DFT results

[r2SCAN+rVV10] PF5 (P63/mmc): calculated density = 2.80 g/cc, energy relative to competing phases = -901 meV per atom, crystal binding energy relative to isolated atoms = 4.16 eV atom⁻¹
[HSE] monoclinic Ag23HgAs7O32S (C2, monoclinic): average volume per atom = 15.1 A^3/atom
[the study of adsorption in the RPA (on RPBE's orbitals and structures)] TaNiPd4Au4 (C2/m), (100) surface: RPA energy of atop CO relative to its most stable non-atop site = -0.39 eV
[r²SCAN] umangite (Cu3Se2) (remark: the magnetic order is undecided): net magnetization = 0.11 μ_B/atom
[r2SCAN+rVV10] BC18OF15 (P-1): average volume per atom = 11.6 A^3/atom [experiment: volume = 12.62 Å³/atom (173 K, diffraction)]
[r²SCAN] tetragonal Sn3GaNi4TaHf3 (P-42m, tetragonal): bulk modulus B = 147 GPa
[r²SCAN] MnFe5Si4 (Cmcm), (021) surface: surface energy = 1.74 J/m2
[r2SCAN+rVV10] monoclinic Be13Se15 (Cm, monoclinic): calculated density = 4.28 g/cc, energy relative to competing phases = 46 meV per atom, crystal binding energy relative to isolated atoms = 4.08 eV atom⁻¹
[RPBE] orthorhombic GaSr3O(121) (Imma, orthorhombic): energy of nitrogen adsorption with the revised Perdew–Burke–Ernzerhof (RPBE) functional = -0.39 eV
[r²SCAN] triclinic Li5Ag3Be4F16·4H2O (P1, triclinic): formation enthalpy = -2.32 eV atom⁻¹
[HSE] orthorhombic Al2ZnMgGeTe3 (Pmc21, orthorhombic): calculated bandgap = 1.97 eV
[r²SCAN] rhombohedral TiInS2 (R-3m, rhombohedral): calculated density = 4.41 g/cc, energy relative to competing phases = 19 meV per atom, crystal binding energy relative to isolated atoms = 4.43 eV atom⁻¹, density of states at the Fermi energy = 0.53 per eV per atom
[r²SCAN] trigonal Ga7FeN8 (P3m1, trigonal): calculated density = 5.94 g/cc, crystal binding energy relative to isolated atoms = 4.46 eV atom⁻¹
[r²SCAN] BaCa9Ir20 (R-3m): formation enthalpy = -0.49 eV atom⁻¹
[HSE] triclinic Mo3Hg2I8 (P-1, triclinic): calculated smallest valence-to-conduction band separation at the same k-point = 2.32 eV
[r²SCAN] W8CoAl (Cmmm): bulk modulus B = 276 GPa
[r²SCAN] monoclinic Pt4Rh3As10P4 (P21/c, monoclinic): formation enthalpy = -0.60 eV atom⁻¹
[r²SCAN] rhombohedral Hf3Si2N6(0001) (R-3m, rhombohedral): E_vac − EF = 4.32 eV
[r²SCAN] hexagonal Pd6Ge2Bi(10-11) (P-62m, hexagonal): r2SCAN molecular adsorption energy of H2 = -0.38 eV
[r2SCAN+rVV10] orthorhombic SnNi2As (Pbcm, orthorhombic): average volume per atom = 15.2 A^3/atom
[r2SCAN+rVV10] CsSbO3 (R-3): hole self-trapping energy = 1.17 eV, STH level depth = 2.77 eV
[r²SCAN] Al2TiO5 (Pbam): formation enthalpy = -3.23 eV atom⁻¹ [experiment: Al2TiO5 (rhomb, Cmcm): formation enthalpy = -2607.1 kJ/mol (298 K)]
[r²SCAN] tetragonal Pa3BaN3Te (P4/nmm, tetragonal), spin polarisation off: calculated density = 9.08 g/cc, crystal binding energy relative to isolated atoms = 6.26 eV atom⁻¹, density of states at the Fermi energy = 1.075 per eV per atom
[r²SCAN] orthorhombic Sc2PbS4 (Pnma, orthorhombic): net magnetization = 0.00 μ_B/atom
[r²SCAN] Ba2Gd2W6Si6C3I (P4/mmm): average volume per atom = 19.3 A^3/atom
[GGA-PBEsol] orthorhombic AlNi9U2 (Immm, orthorhombic): bulk modulus B = 188 GPa
[r2SCAN+U] monoclinic CdNi12O16H10F4 (C2/m, monoclinic): calculated density = 5.05 g/cc, energy relative to competing phases = 20 meV per atom
[r2SCAN+rVV10] monoclinic GaP4N7 (C2/c, monoclinic): calculated density = 3.52 g/cc, energy relative to competing phases = 66 meV per atom, crystal binding energy relative to isolated atoms = 4.65 eV atom⁻¹
[r2SCAN+rVV10] orthorhombic AlCuSe2 (Pmc21, orthorhombic): average volume per atom = 21.4 A^3/atom [experiment: AlCuSe2 (I-42d): volume = 21.54 Å³/atom (diffraction)]
[DD-r2SCANH with spin-orbit coupling] Hf3Ni4Sb4 (I-42m): calculated bandgap = 0.94 eV
[r2SCAN+rVV10] CsCuTiSeS2 (Cmcm): formation enthalpy = -1.25 eV atom⁻¹
[r²SCAN] rhombohedral Zr2HfKO2N2 (R3m, rhombohedral): modulus of rigidity = 93 GPa, E = 234 GPa